compound & symmetry & case & functional & volume per atom [A^3/atom] & measured \\
\hline
Sc$_2$Se$_2$Te & Immm & - & r²SCAN & 27.1 & - \\
AlAgZn & P-6m2 & - & LAK & 17.2 & - \\
alpha-Bi$_2$Te$_3$ & - & uniaxial strain ε = -2.4% along [1$\bar{1}$00] & r²SCAN+D4 & 35.0 & unstrained Bi2Te3 (R-3m): volume 33.87 Å³/atom (diffraction) \\
LaPd$_2$PtAuAg & Cm & - & PET-MAD-S 1.6 (machine-learned potential) & 19.1 & - \\
Sn3Ge3SeSTe4 & Cm & - & r²SCAN & 28.9 & - \\
MgCd2Zn3S6 & P3m1 & - & HSE06 & 22.1 & - \\
SrLaAuS3 & Cmcm & - & HSE06 & 24.7 & - \\
HfTa$_3$Nb$_2$Au$_2$ & I4mm & - & r²SCAN & 18.2 & - \\
chalcopyrite BeSiN2 & I-42d & - & MACE-MPA-0 (machine-learned potential) & 8.5 & BeSiN2 (Pna21): volume 8.36 Å³/atom (diffraction) \\
Li$_2$PbSe$_2$ & P$\bar{3}$m1 & - & r²SCAN & 22.9 & - \\
KRhO$_2$ & P6$_3$/mmc & - & PBEsol & 12.5 & - \\
InGa$_4$P$_2$Sb$_3$ & R3m & at a pressure of 2 GPa & LDA & 25.1 & - \\
Fe$_2$Co & P$\bar{3}$m1 & under biaxial strain of -1.5% in the (0001) plane & HSE06 & 11.6 & - \\
RbCdSb & P63/mmc & - & HSE06 & 38.0 & - \\
LaWN$_3$ & P2$_1$/m & - & PET-MAD-S 1.6 (machine-learned potential) & 16.7 & - \\
orthorhombic WO$_3$ & Pbcn & - & r²SCAN+rVV10+SOC & 13.1 & WO3 (P21/c): volume 13.24 Å³/atom (diffraction) \\